WPt2 (Immm) / DFT-r2SCAN / density: 20.97 g/cm³ / energy above competing phases: -76 meV/atom / cohesive energy: 6.78 eV/atom / states at Fermi level: 0.55 per eV per atom
AsHfSi (P4/nmm, tetragonal), (001) surface plane / DFT-r2SCAN / surface energy: 0.8 J/m2
hcp iron / DFT-r2SCAN / volume: 12 Å³/atom [measured: Fe (Im-3m): volume 11.78 Å³/atom (diffraction)]
Ca2CuO3 (dicalcium cuprate) (Immm, orthorhombic) / DFT-r2SCAN / formation energy: -2.4 eV/atom
B2O6SnZn (R-3, rhombohedral) / r2SCANh / electronic permittivity: 3.34 / lowest optical vibration at Γ: 170 cm⁻¹ / highest vibration at Γ, with the longitudinal shift: 1423 cm⁻¹
Ce3HfSb5 (P63/mcm) / DFT-r2SCAN / calculated band gap: 0.0 eV
In2SeTe (R3m, rhombohedral) / DD-r2SCANH with spin-orbit coupling / excess of the least direct gap over the band gap by DD-r2SCANH: 0.00 eV
CI3Th2 (Ibam, orthorhombic) / DFT-r2SCAN / volume: 32 Å³/atom
BMg (R-3m, rhombohedral) / r2SCAN+rVV10 / shear modulus: 66 GPa / Young's modulus: 162 GPa
AgCu2S4Ta (P-42m, tetragonal) / DFT-r2SCAN / lattice thermal conductivity along a at 300 K by the Boltzmann equation in r2SCAN: 3.74 W/(m K) / lattice thermal conductivity along b at 300 K by the Boltzmann equation in r2SCAN: 3.74 W/(m K) / lattice thermal conductivity along c at 300 K by the Boltzmann equation in r2SCAN: 2.69 W/(m K) / free path beyond which half of the heat is carried at 300 K by the Boltzmann equation in r2SCAN: 131.2 nm / mean lattice thermal conductivity with one isotope of each element at 300 K by the Boltzmann equation in r2SCAN: 3.41 W/(m K) / share of the heat-carrying phonons' scattering that is by four-phonon collisions at 300 K by the Boltzmann equation in r2SCAN: 17.4 %
AuSbSr2 (Fm-3m, cubic) / r2SCAN+rVV10 / volume: 30 Å³/atom
RuIr2Te6 (C2/m) / DFT-r2SCAN / formation energy: -0.3 eV/atom
As2SSc3 (Immm, orthorhombic), (103) surface plane / r2SCAN+rVV10 / surface energy: 0.9 J/m2
MgCd3Se4 (I-42m), (001) surface / DFT-r2SCAN / surface energy: 0.5 J/m2
HP-LaPtSn / DFT-r2SCAN / volume: 24 Å³/atom [measured: LaPtSn (Pnma): volume 23.63 Å³/atom (diffraction)]
CaIn2O4 (Fd-3m) / r2SCAN+U / shear modulus: 41 GPa / Young's modulus: 112 GPa